{"compound": "rutile (TiO2)", "system": "uniaxial [100] strain of +2%", "method": "revPBE", "volume [Å³/atom]": 10.9, "lab value": "unstrained TiO2 (P42/mnm): volume = 10.40 Å³/atom (diffraction)"}
{"compound": "ScGa3N4", "space_group": "Pm-3m", "system": "+1.5% biaxial strain in the (110) plane", "method": "GGA-PBE", "volume [Å³/atom]": 10.6}
{"compound": "Sr2HgB2O6", "space_group": "R-3m", "system": "-2% equibiaxial strain in (0001)", "method": "r²SCAN", "volume [Å³/atom]": 12.9}
{"compound": "ScBN2", "space_group": "Cmm2", "method": "rev-vdW-DF2", "volume [Å³/atom]": 13.3}
{"compound": "Ti5Se4", "space_group": "I4/m", "system": "-0.75% equibiaxial strain in (001)", "method": "GGA-PBE", "volume [Å³/atom]": 18.1}
{"compound": "FeSi-type CoGe", "system": "at 2 gigapascals", "method": "GGA-PBEsol", "volume [Å³/atom]": 11.8}
{"compound": "ordered WS1.5Se0.5", "space_group": "Pmn21", "method": "PET-OMat-S+D3(BJ) (machine-learned potential)", "volume [Å³/atom]": 18.2}
{"compound": "Ag2InScO4", "space_group": "P-3m1", "system": "+2% equibiaxial strain in (0001)", "method": "GGA-PBEsol", "volume [Å³/atom]": 14.5}
{"compound": "NbZrCN", "space_group": "R3m", "system": "at 5 gigapascals", "method": "GGA-PBE", "volume [Å³/atom]": 11.6}
{"compound": "In3AlB2As6", "space_group": "Cm", "system": "at 2.5 gigapascals", "method": "GGA-PBEsol", "volume [Å³/atom]": 21.1}
{"compound": "AlB3N4", "space_group": "P-4m2", "system": "+1.5% biaxial strain in the (110) plane", "method": "DFT-LDA", "volume [Å³/atom]": 6.9}
{"compound": "YLuTa2O8", "space_group": "P2", "method": "GGA-PBEsol", "volume [Å³/atom]": 11.8}
{"compound": "KBaI3", "space_group": "P4/mbm", "method": "PET-OMat-S (machine-learned potential)", "volume [Å³/atom]": 56.4}
{"compound": "3R-NbS2", "method": "PBE+D3(BJ)", "volume [Å³/atom]": 18.5}
{"compound": "CdSn2O5", "space_group": "Cmcm", "system": "-1.5% equibiaxial strain in (001)", "method": "PET-OMat-S (machine-learned potential)", "volume [Å³/atom]": 14.5}
{"compound": "MgCdZnO3", "space_group": "Cm", "system": "at 8 GPa", "method": "GGA-PBEsol", "volume [Å³/atom]": 12.4}
{"compound": "WSTe", "space_group": "Cm", "system": "uniaxial [100] strain of -0.8%", "method": "PBE+D3(BJ)", "volume [Å³/atom]": 21.3}
{"compound": "PtSeTe", "space_group": "P3m1", "system": "at 2 gigapascals", "method": "vdW-DF2", "remark": "doubtful: it relaxed to a cell whose proportions differ from the given one's by over 8%", "volume [Å³/atom]": 25.8}
{"compound": "La2YScO6", "space_group": "P3m1", "method": "GGA-PBEsol", "volume [Å³/atom]": 14.1}
{"compound": "FeIrNi", "space_group": "Imm2", "method": "MACE-MPA-0 (machine-learned potential)", "remark": "not the ground state", "volume [Å³/atom]": 12.5}
{"compound": "TaSiC2", "space_group": "R3m", "method": "GGA-PBEsol", "volume [Å³/atom]": 12.1}
{"compound": "WCoPtNi", "space_group": "Pmmm", "method": "SevenNet-l3i5 (machine-learned potential)", "volume [Å³/atom]": 13.2}
{"compound": "ordered Ta0.6Nb0.4C", "space_group": "C2/m", "system": "+1.2% equibiaxial strain in (010)", "method": "PET-OMat-S (machine-learned potential)", "volume [Å³/atom]": 11.5}
{"compound": "fcc Ru", "method": "GGA-PBE", "volume [Å³/atom]": 14.0, "lab value": "Ru (P63/mmc): volume = 13.55 Å³/atom (diffraction)"}